DFT results

Cd5S4Te (R3m)
functional: HSE06
calculated energy band gap: 0.63 eV
experiment: CdS0.8Te0.2 (alloy): optical gap = 2.0 eV (film, direct allowed transition, Tauc plot)

LuYO3 (P3m1)
functional: PBE
calculated energy band gap: 4.29 eV

HfSSe (P3m1), uniaxial [1-100] strain of +0.75%
functional: HSE06@PBE
calculated energy band gap: 1.34 eV

Sr2NiMoS6 (Fm-3m)
functional: RPBE
calculated energy band gap: 0.00 eV

TaNbO5 (Pm), under 8 GPa
functional: GW (G0W0@PBE)
calculated energy band gap: 3.95 eV

LaLuTa2O8 (C2)
functional: HSE06@PBE
calculated energy band gap: 5.90 eV

beta-Ge3N4 (P63/m), -4.5% isotropic strain within the (0001) plane
functional: HSEsol
calculated energy band gap: 3.86 eV

LiTaO3 (P4/mbm)
functional: GW (G0W0@PBE)
calculated energy band gap: 3.65 eV
experiment: LiTaO3 (R3c): band gap = 4.6 eV

WO2, atomically thin sheet
functional: HSE03
calculated energy band gap: 1.89 eV

MnVP2 (Pmn21), -2% uniaxial strain along [100]
functional: RPBE
calculated energy band gap: 0.00 eV

Sn (I4/mmm)
functional: HSEsol
calculated energy band gap: 0.00 eV
experiment: Sn (α (gray tin), Fd-3m): band gap = 0.0 eV (zero-gap)

FeSi-type RuSi (P213), at 3 GPa
functional: PBEsol0
remark: doubtful: the step to a band edge, which was taken from another method's bands, may not hold here
calculated energy band gap: 1.36 eV
experiment: RuSi (P213) at ambient pressure: band gap = 0.26 eV (electrical transport)

La2SbF2Cl (P4mm)
functional: PBEsol
calculated energy band gap: 0.18 eV

WMoO6 (Amm2), +1% isotropic strain within the (001) plane
functional: HSE06@PBE
calculated energy band gap: 2.87 eV

Al4S3Se3 (P2/m), uniaxial [100] strain of -1.5%
functional: HSE06@PBE
calculated energy band gap: 1.28 eV

Pt4SiGe3 (Pm), -1% isotropic strain within the (100) plane
functional: PBEsol
calculated energy band gap: 0.00 eV

Rh2O3 (R-3c), +1% biaxial strain in the (10-10) plane
functional: PBEsol
calculated energy band gap: 0.53 eV
experiment: unstrained Rh2O3 (I, R-3c): band gap = 1.4 eV

NaLiS2 (P63/mmc), +0.75% isotropic strain within the (0001) plane
functional: HSE06
calculated energy band gap: 2.07 eV

TiMoSe3Te, sheet, on the lattice of WMoSe3Te
functional: HSE06
calculated energy band gap: 0.00 eV

SnSiO4 (Pc), uniaxial [010] strain of +1%
functional: PBEsol
calculated energy band gap: 3.11 eV

cubic LaTiO3 (Pm-3m), -2.4% isotropic strain within the (001) plane
functional: optB88-vdW
calculated energy band gap: 0.00 eV
experiment: unstrained LaTiO3 (phase not stated): band gap = 0.2 eV (antiferromagnetic insulating state, below 125 K)

wurtzite GaAs (P63mc)
functional: PBEsol
remark: doubtful: the gap is so narrow that the bands may be crossed or inverted
calculated energy band gap: 0.03 eV
experiment: GaAs (phase not stated): band gap = 1.43 eV (near room temperature)

Ni3Fe5 (Cmm2), at 12 GPa
functional: r²SCAN
calculated energy band gap: 0.00 eV

CdF2, atomically thin sheet
functional: HSE06@PBE
calculated energy band gap: 5.88 eV

Ge4S2SeTe (Cm), uniaxial [001] strain of +3%
functional: GW (G0W0@PBE)
calculated energy band gap: 0.33 eV

HfZrSe3O3 (Pm)
functional: PBE+D3(BJ)
remark: doubtful: the gap is so narrow that the bands may be crossed or inverted
calculated energy band gap: 0.05 eV

Ga7P6As (Imm2), uniaxially strained by +2% along [100], zero transverse strain
functional: LDA
calculated energy band gap: 1.09 eV

Ga2O3 (R3m)
functional: HSE06
calculated energy band gap: 3.78 eV
experiment: Ga2O3 (β, C2/m): band gap = 4.6 eV

ZrTiSi2 (P21/m)
functional: r²SCAN
calculated energy band gap: 0.00 eV

WO3 (P4/nmm)
functional: PBE0@PBE
remark: doubtful: the k-mesh, or the interpolation on it, may be too coarse
calculated energy band gap: 2.80 eV
experiment: WO3 (P21/c): band gap = 2.7 eV (indirect)

Cs2SnCdI6 (P4/m), on the lattice of Cs2SnGeI6
functional: HSE06@PBE
calculated energy band gap: 1.00 eV

alpha-TiNBr, +0.75% isotropic strain within the (001) plane
functional: HSEsol
calculated energy band gap: 1.44 eV